Calculated properties

InAlBN3 (#156)
functional: rev-vdW-DF2
ρ_calc: 5.239 g/cm3
nearest-neighbor distance averaged over all atoms: 1.824 Å
a-axis lattice constant: 3.042 Å
cell parameter along the c axis: 15.40 Å
⟨dNN⟩ (In site, 3-fold coordination): 2.056 Å

zinc-blende aluminum monophosphide (#216), on the lattice of GaP
functional: LDA
low-frequency dielectric constant: 10
lab value: unstrained AlP (zincblende, F-43m): static permittivity 9.8 (298 K)

tetragonal hafnium(IV) oxide, -1% uniaxial strain along [001]
functional: GGA-PBE
lowest Γ-point phonon frequency excluding acoustic modes (imaginary reported as negative): 52.57 cm-1

Ge2SSe, sheet
functional: GGA-PBEsol
directionally averaged hole effective mass (harmonic mean): 0.169 mₑ

Hf2MoNbN4 (#187)
functional: PET-MAD-S 1.6 (machine-learned potential)
E_f: -1.4 eV per atom

CoNi3Si8 (#123)
functional: LDA
E_f: -0.5 eV per atom

galena (lead monosulfide) (#225)
functional: PET-OMAD-S (machine-learned potential)
G_VRH: 25.15 GPa
modulus of elasticity (Hill average): 65.17 GPa
elastic stiffness constant C11: 136.3 GPa
elastic stiffness constant C12: 11.54 GPa
elastic stiffness constant C44: 12.22 GPa
Poisson's ratio from the Hill-averaged bulk and shear moduli: 0.296
lab value: shear modulus 33 GPa (cubic, polycrystal, 293 K), Young's modulus 70.4 GPa (ultrasonic pulse echo), C11 127 GPa (galena, single crystal, 298 K), C12 28.9 GPa (galena, 298 K), C44 25 GPa (single crystal), Poisson's ratio 0.267 (treated as isotropic solid)

Mo2Re (#69)
functional: LDA (VWN)
DOS near EF (about ±0.2 eV): 0.886 states/eV per atom
mean carrier speed at the Fermi energy: 6.562 10⁵ m/s

InAlO3 (Pm-3m)
functional: MS2
volume: 10 A^3/atom

Li4NiHg2Sn (#160), +1.6% uniaxial strain along [0001]
functional: PET-OMat-S (machine-learned potential)
strain energy per atom: 0.888 meV atom⁻¹
uniaxial stress σ (positive in tension): 1.050 GPa

CaSnO3 (Pm-3m), on the lattice of PbSnO3
functional: GGA-PBE
B0: 120 GPa
lab value: unstrained CaSnO3 (Pnma): bulk modulus 167.2 GPa (powder, ultrasonic interferometry)

CoNiGeSi (#25)
functional: LDA
DOS near EF (about ±0.2 eV): 0.500 states/eV per atom
mean carrier speed at the Fermi energy: 3.291 10⁵ m/s